Computed values

Q: What does GFN1-xTB (tight binding) give for Ag4NaCl5 in I4/mmm, no. 139 (+1.5% uniaxial deformation along [001], cell otherwise fixed)?
A: The lowest optical phonon at the zone centre (negative if imaginary) is 16.16 cm⁻¹.

Q: What does PBEsol+DMFT give for PtRu3 in Pm-3m?
A: The largest lasting moment of a d shell in the paramagnet is 0.142 μB, the largest instantaneous moment of a d shell is 1.594 μB and the mass enhancement of the quasiparticles is 1.221.

Q: What does HSE06+BSE give for LuGe2TaO8 in I-4, no. 82 (fixed ScGe2TaO8 cell) (remark: doubtful)?
A: The binding energy of the lowest direct exciton is 0.761 eV, the energy of the lowest bright exciton is 4.524 eV and the refractive index at 589 nm with excitons is 2.177.

Task: estimate the PET-MAD-S 1.6 (machine-learned potential) result for Lu2O2Se in P-3m1, no. 164.
Answer: volume 16.2 Å³/atom

Q: What does HSE06+D3 give for ZrS2 in P63mc, no. 186 (uniaxial strain ε = +1% along [11-20])?
A: The volume is 23.6 Å³/atom.

Q: What does r²SCAN+D3(BJ) give for MgSrBaB2O6 in Cm, no. 8 (remark: without LO-TO splitting)?
A: The highest zone-center phonon frequency is 1253 cm-1.

Task: estimate the vdW-DF-cx result for ordered In0.5Al0.5Cl3 in C2, no. 5.
Answer: formation energy -1.59 eV/atom

Task: estimate the DFT-PBEsol result for NiSr2BaS2O2 in P1, no. 1.
Answer: formation energy -1.84 eV/atom

Q: What does HSE06+D3(BJ) give for Zn2Cl3Br in Pmm2?
A: The bulk modulus is 20 GPa.

Task: estimate the PET-MAD-S 1.6 (machine-learned potential) result for CdCuAg4 in C2/m (remark: without LO-TO splitting).
Answer: highest zone-center phonon frequency 172 cm-1

Task: estimate the mBEEF result for BiTlS2 in R-3m, no. 166.
Answer: formation energy -0.41 eV/atom

Task: estimate the DFT-PBEsol result for KCsS in F-43m, no. 216.
Answer: bulk modulus 18 GPa

Q: What does DFT-PBEsol give for BiYK2Se4 in P2/m, no. 10?
A: The bulk modulus is 37 GPa.

Q: What does DFT (LDA) give for Lu2CuO4 in Cmce?
A: The density of states within about 0.4 eV of the Fermi level is 0.160 states/eV per atom.

Q: What does DFT-PBEsol give for NiMoTi2 in Fm-3m, no. 225?
A: The electron-phonon coupling constant λ is 0.134 and the electrons' mean free path at 300 K is 12.49 nm.

Q: What does DFT-PBEsol give for Al4GaInN6 in P3m1, no. 156?
A: The elastic constant C13 is 100.3 GPa, the elastic constant C33 is 359.2 GPa, the elastic constant C44 is 82.53 GPa, the Poisson's ratio (Hill average) is 0.274, the Vickers hardness (empirical estimate) is 14.80 GPa and the longitudinal speed of sound in a polycrystal is 8.300 km/s.

Task: estimate the DFT-HSE06 result for NiCuTe in F-43m (at 15 GPa).
Answer: density of states within about 0.2 eV of the Fermi level 0.335 states/eV per atom and mean Fermi velocity 9.057 10⁵ m/s

Task: estimate the PBEsol+D3 result for CdMg4S4Se in I-4m2 (-4.5% biaxial strain in the (110) plane, other dimensions held).
Answer: calculated band gap 2.94 eV

Q: What does DFT (LDA) give for MnV3 in P4/mmm, no. 123?
A: The density of states within about 0.2 eV of the Fermi level is 0.741 states/eV per atom and the mean Fermi velocity is 4.911 10⁵ m/s.

Task: estimate the DFT (LDA) result for Al2ZnSeTe3 in P1, no. 1 (remark: doubtful).
Answer: mean electron effective mass 0.20 m_e

Task: estimate the DFT-PBEsol result for ThAg2K2S4 in C2/m, no. 12 (+1.6% uniaxial deformation along [100], cell otherwise fixed).
Answer: lowest optical phonon at the zone centre (negative if imaginary) 60.74 cm⁻¹

Task: estimate the DFT-r2SCAN result for AgLuBa2O4 in P4/mmm, no. 123.
Answer: mean electron effective mass 1.28 m_e

Q: What does DFT-r2SCAN give for MgPd2Al in Fm-3m?
A: The calculated band gap is 0.00 eV.

Q: What does PET-OMAD-S (machine-learned potential) give for AuCuBeSiSe4 in I-4, no. 82?
A: The shear modulus (Hill average) is 28.93 GPa, the Young's modulus (Hill average) is 76.60 GPa, the highest zone-centre vibration of the computed cell is 487.9 cm⁻¹, the Poisson's ratio (Hill average) is 0.324, the longitudinal speed of sound in a polycrystal is 4.233 km/s and the transverse speed of sound in a polycrystal is 2.159 km/s.

Q: What does vdW-DF2 give for AlInGa2O4F4 in Amm2?
A: The volume is 13.1 Å³/atom.

Q: What does DFT-PBEsol give for ZrS in I41md, no. 109?
A: The volume is 17.3 Å³/atom.
In experiments on ZrS (P4/nmm), the volume is 19.88 Å³/atom (diffraction).

Q: What does MVS give for FrRbAg2Te2 in P-3m1?
A: The calculated band gap is 1.59 eV.

Task: estimate the r²SCAN-L result for Cd3HgSb4As4 in R3m (+1.5% biaxial strain in the (0001) plane).
Answer: calculated band gap 0.00 eV

Task: estimate the WC result for ordered Cd0.25Zn0.75Se0.5Te0.5 in R3m, no. 160 (uniaxial strain ε = +2.25% along [11-20]).
Answer: energy relative to the unstrained cell 2.015 meV/atom and uniaxial stress, positive in tension 1.061 GPa

Task: estimate the GAM result for AlYO3 in P3m1, no. 156 ((0001) in-plane biaxial strain of -3%).
Answer: energy relative to the unstrained cell 24.25 meV/atom and mean in-plane stress, positive in tension -9.927 GPa

Q: What does DFT-PBEsol give for TaNi2Si2 in I4/mmm?
A: The formation energy is -0.58 eV/atom.

Task: estimate the optB86b-vdW result for VWTe4 in P-6m2, no. 187.
Answer: calculated band gap 0.00 eV